- SnNb2O6 (C2/c): HSE06 calculated E_gap 2.50 eV [measured: band gap = 2.4 eV]
- lutetium palladium silicide (LuPd2Si) (#62): r2SCAN charge-current spin polarization Pj (majority spin positive) 0.00 %, minimum plasma energy ħω_p over all directions 2.20 eV, max. eigenvalue of the ωp tensor 3.31 eV, electron mean free path–resistivity product λρ_0 29.3 10⁻¹⁶ Ω m², resistivity times electron mean free path along the axis where the product is smallest 19.3 10⁻¹⁶ Ω m², resistivity times electron mean free path along the axis where the product is largest 43.4 10⁻¹⁶ Ω m²
- Sr2GaGeN (P21/m): r²SCAN+rVV10 max. principal κL (300 K, BTE, r2SCAN) 5.98 W/mK
- lanthanum scandium platinum germanide (LaScPt2Ge2) (#164), gap: HSE06: an index that was given by hand (remark: with an index that was given by hand) mask-induced best-focus difference between two pitches 13.8 nm, thickness giving an optical density (OD) of 3 at a wavelength of 193 nm 57 nm, image contrast of the mask's dense lines 92.7 %, 193 nm refractive index (RI) of the film 0.98, thin-film extinction coefficient (k) at λ = 193 nm 2.00
- Cd3ZnSe4 (I-42m), (001) surface: r2SCAN surface energy 0.51 J/m²
- cesium cadmium triiodide (CsCdI3) (#194): HSE06, on the structure from r²SCAN+rVV10 high-frequency dielectric constant (HSE06) 3.80
- AlO6TeY (#163): r2SCAN mean sound velocity (Debye average) 4.45 km/s, fastest elastic wave speed in any crystal direction 8.09 km/s, min. single-crystal sound speed (all directions) 3.45 km/s, acoustic impedance Z (polycrystal) 38.5 MRayl, minimum lattice thermal conductivity at room temperature (Cahill model) 1.30 W/mK
- CuGaGeS4 (#82): HSE06 with spin-orbit coupling where it matters, over all directions CBM effective mass 0.36 m_0
- Ca-Mg-Tl compound CaMgTl (#189), (30-32) slab: r2SCAN surface energy 0.77 J/m²
- AlCuSSe (#24): r²SCAN's bands fitted to HSE06's (with spin-orbit coupling) E_CBM − E_VBM of the bands used (HSE06+SOC) 2.62 eV
- Y-Sc-Ni compound YScNi (#11): r2SCAN ρ 5.03 g cm⁻³, ΔE vs. competing phases 27 meV per atom, cohesive energy (E_coh) 4.55 eV per atom, density of states at the Fermi level 1.04 per eV per atom
- Fe2SnS4 (Pnma): r2SCAN (remark: without scattering by spins) lattice thermal conductivity κa at room temperature from r2SCAN BTE calculations 0.78 W/mK, r2SCAN lattice thermal conductivity κL in the b direction at room temperature from the phonon Boltzmann equation 1.07 W/mK, κL along c at room temperature (r2SCAN-BTE) 1.19 W/mK, direction-averaged phonon thermal conductivity of the isotopically pure crystal at room temperature from the Boltzmann transport equation with r2SCAN 1.02 W/mK, max. principal κL (300 K, BTE, r2SCAN) 1.19 W/mK
- Ba-Zn-Ga compound Ba4Zn3Ga5 (#187), (11-28) slab: r2SCAN E_vac − EF 2.87 eV
- GeSc3Se2 (#71), (010) slab: r2SCAN surface energy 0.67 J/m²
- Mg-Ir-Al compound Mg2IrAl (#216): r2SCAN formation enthalpy -0.44 eV per atom
- Y-Nb-Sn compound YNb6Sn6 (#191): r2SCAN atomic volume 21.4 Å³ per atom [measured: volume = 20.92 Å³/atom (293 K, diffraction)]